r2SCAN run on La2Y3Ag3 intermetallic [Immm, orthorhombic] finished: Vzz(La) = 17.3 ×10²¹ V/m², La-site field-gradient asymmetry parameter = 0.97, La quadrupolar coupling magnitude = 86.2 MHz, highest NQR transition frequency for La = 16.6 MHz
r²SCAN+rVV10 run on C16H16N2O3 [P-1, triclinic] finished: electron effective mass m* = 5.80 m₀
HSE06 run on MgZnV4O10 (magnesium zinc vanadium oxide) [Amm2, orthorhombic] finished: theoretical energy band gap = 3.6 eV
r2SCAN run on La2Mg6Sn3 [P-62m] finished: D(EF) = 0.17 per eV per atom
r²SCAN+rVV10 run on Cs3Pu2Br7 (cesium plutonium bromide) [Cmmm, orthorhombic] finished: nearest-neighbour bond length d(Pu–Br) = 2.88 Å, nearest-neighbour bond length d(Cs–Br) = 3.79 Å
r2SCAN run on ThSiO4 [I4_1/amd, tetragonal] finished: rate of change of the band gap with pressure = 20.5 meV/GPa, theoretical slope of Eg versus the natural logarithm of volume = -3.55 eV, theoretical aV (lowest direct gap) = -5.01 eV, bulk modulus of elasticity = 173 GPa
r²SCAN+rVV10 run on Ni2PdTe3 [P21/m] finished: Te 5p orbital occupancy per atom = 4.2, tellurium 5p band centre (filled states only, Fermi level at zero) = -3.71 eV
r2SCAN run on La2PtCu3Ga4 intermetallic [P-4m2, tetragonal] finished: interband ε2 at 3 eV = 6.8, interband ε2 at 5 eV = 9.1
r²SCAN+SOC run on rhombohedral LaGaO3 [R-3c] finished: spin splitting of the valence band = 0.00 meV, valence-band spin-splitting constant = 0.00 eV Å, magnitude of the conduction-band spin splitting = 0.00 meV, linear spin-splitting coefficient of the conduction band = 0.00 eV Å
r2SCAN run on NiSb2 [Pnnm] finished: V/N = 21 Å³/atom [observed: volume = 19.00 Å³/atom (diffraction)]
r²SCAN+rVV10 run on RaCe2Te3 [P-3m1] finished: N(EF) including spin-orbit coupling = 0.88 per eV per atom
r²SCAN+SOC run on SrCaCd2O4 (strontium calcium cadmium oxide) [Cmmm, orthorhombic] finished: spin splitting of the valence band = 0.00 meV, valence-band spin-splitting constant = 0.00 eV Å, magnitude of the conduction-band spin splitting = 0.00 meV, linear spin-splitting coefficient of the conduction band = 0.00 eV Å
r2SCAN run on SrAg3Si (strontium silver silicide) [P4/nmm, tetragonal] finished: unscreened plasma frequency = 4.70 eV, Fermi velocity vF (rms) = 6.19 ×10⁵ m/s, interconnect figure of merit ρλ = 15.1 ×10⁻¹⁶ Ω m², lowest free-carrier plasma energy = 4.06 eV, largest intraband plasma frequency = 5.77 eV, product of resistivity and electron mean free path along the most favourable axis = 10.7 ×10⁻¹⁶ Ω m²
r2SCAN run on Li4PaNp3S8 (lithium protactinium neptunium sulfide) [R-3m, rhombohedral] finished: nearest-neighbour bond length d(Li–S) = 2.73 Å, nearest-neighbour bond length d(Pa–S) = 2.76 Å, nearest-neighbour bond length d(Np–S) = 2.79 Å
r2SCAN run on Y3PtGe3 [C2/m] finished: V/N = 21 Å³/atom
r²SCAN+rVV10 run on RbBBr4 [Pmn2_1, orthorhombic] finished: E(VB) − E(VB−1) = 0.00 eV
r2SCAN run on Y3Au2Al3 intermetallic [P-62m, hexagonal] finished: Y 4d partial density of states at the Fermi level per eV per Y atom = 0.75, Au 5d partial density of states at the Fermi level per eV per Au atom = 0.076, Al 3p partial density of states at the Fermi level per eV per Al atom = 0.45
r2SCAN run on Mg2SnF6 [P-31m] finished: density-of-states mass of conduction electrons = 0.84 m₀, conduction band effective density of states Nc at 300 K = 1.9e+19 cm⁻³, spacing of the two lowest CBs = 0.97 eV, mh* = 1.4 m₀, hole DOS effective mass = 2.2 m₀, effective density of states in the valence band at 300 K = 8.1e+19 cm⁻³
r2SCAN run on La2Ni2GeSi [P4mm, tetragonal] finished: average imaginary part of the interband relative permittivity (800–2500 nm) = 24
r2SCAN run on Y2CuSn4 intermetallic [Amm2, orthorhombic] finished: unscreened Drude plasma energy = 3.65 eV, smallest eigenvalue of the unscreened plasma frequency tensor = 2.39 eV, position of the lowest plasmon resonance = 13.54 eV, solar energy absorption of an opaque layer = 41 %, fraction of daylight transmitted by a 10-nm-thick film = 20 %, hyperbolic window width = 0.00 eV
r2SCAN run on Sr2P3 [Pnna] finished: ρλ product along the least favorable axis = 289 ×10⁻¹⁶ Ω m²
HSE06 run on Cs2SrU3S8 (cesium strontium uranium sulfide) [R3m, rhombohedral] finished: theoretical energy band gap = 2.4 eV
r²SCAN+rVV10 run on C10H10AgN3O5 [P-1, triclinic] finished: ⟨V_Bader⟩(Ag) = 23.3 Å^3, ⟨V_Bader⟩(C) = 9.9 Å^3, ⟨V_Bader⟩(O) = 15.7 Å^3, ⟨V_Bader⟩(N) = 10.3 Å^3, ⟨V_Bader⟩(H) = 5.0 Å^3
r²SCAN shifted to the HSE06 gap run on InTiTaO6 (indium titanium tantalum oxide) [P-31c, trigonal] finished: n(0) = 2.16, high-frequency dielectric constant = 4.69, index of refraction n for 589 nm light = 2.23, long-wavelength Δn = 0.146, double refraction for 589 nm light = 0.157, reciprocal dispersive power = 26